compound & space group & case & theory & remark & result & expt. \\
\hline
SnPbO$_{2}$ & Cmc2$_{1}$, #36 & (001) biaxial strain, ε = +3% & vdW-DF-C09 & doubtful & harmonic average of the effective mass of holes over crystal directions 1.924 m0 & - \\
alpha-Sn & Fd$\bar{3}$m, #227 & at p = 3 GPa & DFT (PBE) & - & volume per atom 34 Å3/atom & Sn (Fd-3m) at ambient pressure: volume 34.19 Å³/atom (diffraction) \\
tetragonal LaAgV2O6 & P4/mmm, tetragonal & under an applied pressure of 4 GPa & DFT (PBEsol) & - & density of electronic states g(E) within roughly 0.2 eV on either side of the Fermi level 0.352 states/eV per atom; near-E$_{F}$ spin polarization 17.25 %; maximum local spin moment 0.639 Bohr magnetons & - \\
L12 TiCo3 & Pm-3m & at 8 GPa & MEAM (force field) & - & volume per atom 11 Å3/atom & TiCo3 (Pm-3m) at ambient pressure: volume 11.80 Å³/atom (diffraction) \\
Sr$_{2}$MnCoO$_{6}$ & P4/mmm, #123 & sheared by +1.8% between the [100] and [001] axes & DFT (PBE) & - & density of electronic states g(E) within roughly 0.2 eV on either side of the Fermi level 0.603 states/eV per atom; near-E$_{F}$ spin polarization 3.31 %; maximum local spin moment 2.543 Bohr magnetons; energy relative to the unstrained structure 1.139 meV/atom; tangential stress 1.788 GPa & - \\
HfTiV$_{2}$Si$_{4}$ & Pm, #6 & - & DFT (PBEsol) & - & volumetric mass density 6.417 g/cm3; average nearest-neighbor distance 2.458 angstrom; a 4.940 angstrom; b-axis lattice constant 3.648 angstrom; unit-cell parameter c 6.327 angstrom; interaxial angle β in the conventional cell 90.64 degrees & - \\
ordered Sn$_{0.5}$Si$_{0.5}$O$_{2}$ & C2/m, #12 & (100) biaxial strain, ε = -1% & MACE-MPA-0 (machine-learned potential) & - & energy relative to the unstrained structure 0.752 meV/atom; average in-plane stress (tensile positive) -0.590 GPa & - \\
Nb5Si3 & P63/mcm & -3% biaxial strain in the (11-20) plane & DFT (PBEsol) & - & energy relative to the unstrained structure 34.41 meV/atom; average in-plane stress (tensile positive) -11.47 GPa & - \\
Hf$_{3}$Ti$_{2}$Ga$_{3}$ & P6$_{3}$/mcm, #193 & (0001) biaxial strain, ε = +1.2% & DFT-LDA & doubtful: the average over energy may be far from the value at the Fermi level itself, and can even change the other way & density of electronic states g(E) within roughly 0.4 eV on either side of the Fermi level 0.926 states/eV per atom & - \\
CsPbBrCl$_{2}$ & P4/mmm, #123 & - & DFT (PBE) & - & formation energy -1.5 eV per atom & - \\
BiMnO$_{3}$ & Pm$\bar{3}$m, #221 & - & rev-vdW-DF2 & doubtful & density of electronic states g(E) within roughly 0.2 eV on either side of the Fermi level 0.303 states/eV per atom & - \\
Co6AgNi & P-6m2 & - & DFT (PBEsol) & - & total magnetic moment per atom 1.4 μB per atom & - \\
Zr3Si3N8 & C2 & - & GLLB-SC & - & calculated smallest direct gap 3.359 eV & - \\
CuBe$_{2}$As$_{2}$ & P$\bar{3}$m1, #164 & - & PW91 & - & calculated energy gap 0.0 eV & - \\
CsLiCrO$_{4}$ & F$\bar{4}$3m, #216 & - & DFT (PBE) & - & bulk modulus 34 GPa & - \\
anatase TiO$_{2}$ & - & (110) biaxial strain, ε = -3% & DFT-LDA & - & calculated energy gap 1.9 eV & unstrained TiO2 (anatase, I41/amd): band gap 3.2 eV \\
Ti$_{3}$Ni$_{3}$Al$_{2}$ & Pm, #6 & - & r2SCAN meta-GGA & doubtful: it includes the strain energy of another functional's geometry & formation energy -0.4 eV per atom & - \\
WMoGe$_{2}$Si$_{2}$ & Amm2, #38 & (001) biaxial strain, ε = -0.5% & PET-MAD-S 1.6 (machine-learned potential) & - & energy relative to the unstrained structure 0.920 meV/atom; average in-plane stress (tensile positive) -2.094 GPa & - \\
CuAlSiO$_{4}$ & I2$_{1}$2$_{1}$2$_{1}$, #24 & at p = 3 GPa & HSE06 hybrid DFT & - & calculated smallest direct gap 2.968 eV & - \\
MnCoAsCl & P3m1 & at 4 GPa & DFT (PBE) & - & density of electronic states g(E) within roughly 0.2 eV on either side of the Fermi level 0.667 states/eV per atom; mean magnitude of the group velocity on the Fermi surface 2.358 10⁵ m/s; near-E$_{F}$ spin polarization -20.81 %; maximum local spin moment 2.698 Bohr magnetons & - \\
CrTa & Cmmm, #65 & - & DFT (PBE) & - & density of electronic states g(E) within roughly 0.2 eV on either side of the Fermi level 0.875 states/eV per atom; mean magnitude of the group velocity on the Fermi surface 5.065 10⁵ m/s; polycrystalline shear modulus in the Voigt-Reuss-Hill approximation 74.47 GPa; VRH Young's modulus 199.7 GPa; VRH Poisson's ratio 0.341; polycrystalline longitudinal sound velocity 4.907 km s⁻¹ & - \\
KScSn$_{2}$O$_{6}$ & Amm2, #38 & at p = 10 GPa & r2SCAN meta-GGA & - & volume per atom 12 Å3/atom & - \\
HfSi$_{5}$N$_{8}$ & Pm, #6 & - & GFN1-xTB (tight binding) & doubtful & electron band mass 6.02 m0 & - \\
ScNbC$_{2}$ & R$\bar{3}$m, #166 & - & MACE-MPA-0 (machine-learned potential) & - & formation energy -0.6 eV per atom & - \\